Within HSE06 hybrid DFT, CuGaClBr3 (space group #1) is found to have a theoretical minimum direct band gap of 3.498 eV.
TiSSe (space group #24) ([010] axis strained uniaxially by +1%) was studied in GFN1-xTB (tight binding) (remark: doubtful: it relaxed to a cell whose proportions differ from the given one's by over 8%), where its theoretical minimum direct band gap equals 1.013 eV.
Within TASK, NaFeAlH6 (space group #149) (biaxially strained by -0.75% in the (0001) plane) is found to have a theoretical minimum direct band gap of 2.014 eV.
In the lab, GaS (hexagonal layered, P63/mmc) at ambient pressure shows a smallest direct gap of 3.1 eV. beta-GaS (external pressure of 1 GPa) was studied in DD-PBE0, where its theoretical minimum direct band gap equals 2.740 eV.
As measured, unstrained Bi2Se2Te (alloy, R-3m) has a band gap of 0.25 eV (ARPES at 10-80 K). skippenite (Bi2Se2Te) (space group #166) (uniaxial [0001] strain of +3.6%, laterally clamped) was studied in HSEsol, where its theoretical minimum direct band gap equals 1.493 eV and its median photon energy of the optical transitions equals 2.929 eV.
In the lab, SnSe2 (P-3m1) shows a smallest direct gap of 1.62 eV (CdI2 type, single crystal, 300 K, forbidden direct transitions, optical absorption edge). Within DFT-LDA, 1T-SnSe2 (space group P-3m1) is found to have a theoretical minimum direct band gap of 1.064 eV.
KBa2O6Cl (space group #166) was studied in HSE06 hybrid DFT, where its theoretical minimum direct band gap equals 3.963 eV and its median photon energy of the optical transitions equals 12.30 eV.
Within r2SCAN meta-GGA, Bi2InO4F (space group #12) (+1.6% biaxial (001) strain at constant perpendicular cell length) is found to have a theoretical minimum direct band gap of 2.682 eV.
Within DD-r2SCANH, H2TeNF5 (space group #4) is found to have a theoretical minimum direct band gap of 7.151 eV.
Within HSE06 hybrid DFT, CdAs2 (space group #98) is found to have a theoretical minimum direct band gap of 1.524 eV and a median photon energy of the optical transitions of 3.894 eV.
Within HSE06+D3, ZnAl2S4 (space group P-3m1) is found to have a theoretical minimum direct band gap of 1.959 eV and a harmonic mean of the directional hole effective masses of 0.543 m₀.
Within rVV10, C6H11NSe5 (space group P1) (at 4 GPa) is found to have a theoretical minimum direct band gap of 1.113 eV.
ordered Mg0.2Cd0.8S0.6Te0.4 (space group #160) was studied in HSE06 hybrid DFT, where its theoretical minimum direct band gap equals 1.032 eV.
Experiment gives unstrained PbO (P4/nmm) a smallest direct gap of 2.84 eV (300 K, optical absorption). Within r2SCAN meta-GGA, litharge (PbO) ([110] axis strained uniaxially by +1%) is found to have a theoretical minimum direct band gap of 2.663 eV.
Experimentally, unstrained MgSe (zinc blende, F-43m) has a band gap of 4.05 eV (300 K). Within MN15, B4 MgSe ([11-20] axis strained uniaxially by -0.75%) is found to have a theoretical minimum direct band gap of 4.739 eV, an elastic strain energy of 0.213 meV/atom and an applied uniaxial stress (σ > 0 for tension) of -0.327 GPa.
Within DD-r2SCANH, Na3AuTe2 (space group #214) is found to have a theoretical minimum direct band gap of 3.590 eV.
CaZnTeSO8 (space group #156) was studied in HSE06 hybrid DFT, where its theoretical minimum direct band gap equals 4.294 eV.
La3CuSiSe7 (space group #173) was studied in PBE0, where its theoretical minimum direct band gap equals 3.363 eV.
Sr2GaSiP (space group #11) was studied in HSE06 hybrid DFT, where its theoretical minimum direct band gap equals 1.043 eV.
C16H8N2 (space group #2) (external pressure of 4 GPa) was studied in DFT-LDA, where its theoretical minimum direct band gap equals 1.224 eV.
W2Mo2SeTe7 (space group P3m1) (+1% uniaxial strain along [1-100]) was studied in r2SCANh, where its theoretical minimum direct band gap equals 0.954 eV.
W2Mo2S5Te3 (space group P3m1) (-0.8% uniaxial strain along [11-20]) was studied in HSE06+D3(BJ), where its theoretical minimum direct band gap equals 1.001 eV.
Al2TeO6 (space group #162) (+3% biaxial (11-20) strain at constant perpendicular cell length) was studied in HLE16, where its theoretical minimum direct band gap equals 1.163 eV.
As measured, unstrained WSe2 (2H, P63/mmc) has a smallest direct gap of 1.71 eV (77 K, A exciton transition energy, exciton binding not added). Within r2SCAN+rVV10, 2H-WSe2 (space group #194) ([11-20], [1-100] shear strain component = +3.38%) is found to have a theoretical minimum direct band gap of 1.593 eV.
Within PBEsol0, Mg4La4N4SO3 (space group #8) (biaxially strained by +1.5% in the (001) plane) is found to have a theoretical minimum direct band gap of 2.578 eV.
C5H6N2O4 (space group #2) (+3% biaxial (010) strain at constant perpendicular cell length) was studied in r2SCAN+D3(BJ), where its theoretical minimum direct band gap equals 3.640 eV.
Within Hartree-Fock, SrCaSnPbTe4 (space group P2/m) (+3% uniaxial strain along [010], other dimensions held) is found to have a theoretical minimum direct band gap of 6.379 eV.
ZrPtS4 (space group #10) was studied in TPSSh, where its theoretical minimum direct band gap equals 1.643 eV.
Cs2PtF6 (space group #164) was studied in GW (G0W0 from PBE), where its theoretical minimum direct band gap equals 6.457 eV.
Within r2SCAN meta-GGA, InAl3BP5 (space group #160) is found to have a theoretical minimum direct band gap of 0.516 eV.
Rb3SbF6 (space group R3) (+2% biaxial strain in the (0001) plane) was studied in DSH, where its theoretical minimum direct band gap equals 8.438 eV.
In2Cu2Hf2Se5S (space group Pm) was studied in r2SCAN meta-GGA, where its theoretical minimum direct band gap equals 0.594 eV.